Calculated properties

We ran DFT (PBEsol) on tetragonal SnThSe (P4/nmm) and found that its ρ(300 K) is 11.9 μΩ·cm.
We ran DFT (PBEsol) on hexagonal NiZr6Te2 (P-62m) and found that its ρ(300 K) is 42.7 μΩ·cm.
We ran DFT (PBEsol) on TiP-type HfP (P63/mmc) and found that its ρ(300 K) is 23.9 μΩ·cm.
When TcSi (P213) is calculated with DFT (r2SCAN), the ρ(300 K) is 68.1 μΩ·cm.
When hexagonal NbScB4 (P6/mmm) is calculated with DFT (r2SCAN), the ρ(300 K) is 8.2 μΩ·cm.
We ran DFT (PBEsol) on La2Al2I (P63/mmc) and found that its ρ(300 K) is 32.1 μΩ·cm.
We ran DFT (r2SCAN) on NiPtInSb (P3m1) and found that its ρ(300 K) is 11.6 μΩ·cm.
We ran DFT (r2SCAN) on tetragonal IrThC (P4_2/mmc) and found that its ρ(300 K) is 19.9 μΩ·cm.
When cubic Ir2ZrMg (Fm-3m) is calculated with DFT (PBEsol), the ρ(300 K) is 7.4 μΩ·cm.
We ran DFT (r2SCAN) on orthorhombic PdSrGe2 (Cmcm) and found that its ρ(300 K) is 32.5 μΩ·cm.
We ran DFT (PBEsol) on hexagonal Sc2TeSe (P-6m2) and found that its ρ(300 K) is 45.8 μΩ·cm.
When orthorhombic YBC (Cmcm) is calculated with DFT (PBEsol), the ρ(300 K) is 23.9 μΩ·cm.
We ran DFT (PBEsol) on fluorite-type lanthanum dihydride and found that its ρ(300 K) is 15.9 μΩ·cm. Experiment gives LaH2 (Fm-3m) a resistivity of 30 μΩ cm (295 K).
When tetragonal BeCuPdLi (P4/nmm) is calculated with DFT (r2SCAN), the ρ(300 K) is 7.1 μΩ·cm.
We ran DFT (r2SCAN) on tetragonal NiCaPN (P4/nmm) and found that its ρ(300 K) is 29.4 μΩ·cm.
When LiSr2Pd2 (Immm) is calculated with DFT (PBEsol), the ρ(300 K) is 11.0 μΩ·cm.
We ran DFT (r2SCAN) on cubic PtRhMgSc (F-43m) and found that its ρ(300 K) is 8.1 μΩ·cm.
We ran DFT (PBEsol) on tetragonal ThGeS (I4/mmm) and found that its ρ(300 K) is 19.8 μΩ·cm.
We ran DFT (PBEsol) on LiIr3 (Imm2) and found that its ρ(300 K) is 14.7 μΩ·cm.
We ran DFT (PBEsol) on Ni3Pd3Ge2Si (P-62m) and found that its ρ(300 K) is 17.4 μΩ·cm.
We ran DFT (r2SCAN) on orthorhombic NiHoSi3 (Cmmm) and found that its ρ(300 K) is 26.8 μΩ·cm.
We ran DFT (r2SCAN) on tetragonal CuZr3 (P4/mmm) and found that its ρ(300 K) is 45.8 μΩ·cm.
When orthorhombic Ga2Ca (Imma) is calculated with DFT (r2SCAN), the ρ(300 K) is 33.3 μΩ·cm.
We ran DFT (PBEsol) on tetragonal PtPdMg2 (I4/mmm) and found that its ρ(300 K) is 3.0 μΩ·cm.
We ran DFT (r2SCAN) on hexagonal Ni6TaZr (P-6m2) and found that its ρ(300 K) is 24.4 μΩ·cm.
We ran DFT (PBEsol) on D022 niobium trialuminide and found that its ρ(300 K) is 22.2 μΩ·cm.
We ran DFT (r2SCAN) on cubic IrCaH3 (Pm-3m) and found that its ρ(300 K) is 2.2 μΩ·cm.
We ran DFT (r2SCAN) on Hf2CuAl5 (P4/mmm) and found that its ρ(300 K) is 9.2 μΩ·cm.
When tetragonal TlPd5P (P4/mmm) is calculated with DFT (r2SCAN), the ρ(300 K) is 13.8 μΩ·cm.
We ran DFT (r2SCAN) on LiCu2Ge (Fm-3m) and found that its ρ(300 K) is 7.2 μΩ·cm.
We ran DFT (PBEsol) on MoSi2-type ZnTi2 (I4/mmm) and found that its ρ(300 K) is 46.3 μΩ·cm.
When hexagonal Au4BaCs (P6/mmm) is calculated with DFT (r2SCAN), the ρ(300 K) is 22.5 μΩ·cm.